First-principles data

| Formula | Space group | Case | Functional | Calculated band gap [eV] | measured |
|---|---|---|---|---|---|
| RuSSb | P2$_{1}$/c, No. 14 | [010] axis strained uniaxially by +1.5% | HSE06@PBE | 1.60 | - |
| GeMg$_{2}$O$_{8}$SiZn$_{2}$ | Imm2, No. 44 | - | HSE06@PBE | 4.47 | - |
| NaI | Fm-3m | +1.2% biaxial strain in the (001) plane | GW (G₀W₀@LDA) | 5.62 | unstrained NaI (Fm-3m): band gap = 5.8 eV |
| cubic OSZr | - | - | SCAN | 2.85 | - |
| ScIn2GaO6 | R3 | - | HSE06 | 4.08 | - |
| HfS$_{6}$TiV | - | nanosheet | PBE | 0.00 | - |
| ordered W$_{0.5}$Mo$_{0.5}$S$_{2}$ | - | nanosheet, uniaxial ε = +2% along the shortest lattice translation | GFN1-xTB (tight binding) | 1.53 | - |
| GaAlN2 | P4/mmm | -3% uniaxial strain along [001] | PBE | 1.08 | - |
| Ge$_{2}$In$_{2}$O$_{5}$ | P-3m1, No. 164 | - | HSE06@PBE | 1.10 | - |
| Al$_{2}$CoRu | P4/mmm, No. 123 | [001] axis strained uniaxially by +3% | r2SCAN | 0.00 | - |
| AlB$_{2}$GaN$_{4}$ | P3m1, No. 156 | biaxially strained by -4.5% in the (0001) plane | PBE | 1.56 | - |
| ordered Cd$_{0.5}$Zn$_{0.5}$Se | P-4m2, No. 115 | - | PBE0 | 2.56 | Cd0.5Zn0.5Se (alloy, F-43m): band gap = 2.1 eV (experimental value quoted from Adachi's 2009 compilation) |
| ordered Hf$_{0.5}$Zr$_{0.5}$Cl$_{4}$ | P2, No. 3 | (100) biaxial strain, ε$_{∥}$ = +2%, ε$_{⊥}$ = 0 | PBE+D3(BJ) | 3.62 | - |
| 2H-I$_{2}$Pb | - | - | GW (G₀W₀@PBE) | 3.07 | band gap = 2.5 eV |
| BGa$_{2}$In$_{3}$N$_{6}$ | P3m1, No. 156 | - | HSE06@PBE | 1.12 | - |
| Fe3Co2Cu7 | P-4m2 | - | RPBE | 0.00 | - |
| 4H-SiC | P63mc | +3% uniaxial strain along [0001], other dimensions held | PBE | 2.04 | unstrained SiC (4H, P63mc): band gap = 3.2 eV (scanning tunnelling spectroscopy) |
| As$_{4}$Cu$_{6}$Hg$_{3}$S$_{12}$ | R3, No. 146 | [0001] axis strained uniaxially by +3% | r2SCAN0 | 2.09 | - |
| I$_{6}$Mg$_{2}$Pb | R3m, No. 160 | [0001] axis strained uniaxially by -0.8% | LDA | 2.31 | - |
| ordered Sn$_{0.75}$Si$_{0.25}$ | P6$_{3}$mc, No. 186 | - | HSE06 | 0.00 | - |
| HfMoN$_{3}$Ti | P3m1, No. 156 | - | WC | 0.00 | - |
| perovskite KMgF3 | Pm-3m | +2% biaxial strain in the (001) plane | PBE | 7.08 | - |
| ordered Sn$_{0.25}$Si$_{0.75}$C | P3m1, No. 156 | - | PBEsol+SOC | 0.94 | - |
| AlGa$_{6}$InN$_{8}$ | Pm, No. 6 | biaxially strained by +0.5% in the (010) plane | HSE06@PBE | 2.64 | - |
| BaMgSe2 | R-3m | at 4 GPa | PBE | 1.54 | - |
| C$_{2}$K$_{2}$Pt | P-3m1, No. 164 | biaxially strained by -1% in the (0001) plane | PBEsol | 0.89 | - |
| HfO$_{2}$ | P4$_{2}$/nmc, No. 137 | - | B3LYP | 6.63 | HfO2 (P21/c): band gap = 5.9 eV |
| CuIn$_{2}$Sn$_{3}$ | P6$_{3}$/mmc, No. 194 | using the Au$_{2}$CuSn$_{3}$ cell parameters | r2SCAN | 0.00 | - |
| CuNiRu | I4mm, No. 107 | using the CoNiCu cell parameters | PBE | 0.00 | - |
| C$_{6}$Si$_{5}$Sn | Pm, No. 6 | biaxially strained by +0.75% in the (001) plane | PBE0@PBE | 2.48 | - |
| w-BN | - | +3% strain along the [0001] axis, no transverse cell relaxation | GW (G₀W₀@PBE) | 6.68 | unstrained BN (hexagonal, P63/mmc): band gap = 6.4 eV (approximate) |
| Mg$_{6}$O$_{7}$Zn | R-3m, No. 166 | - | HSE06 | 5.37 | - |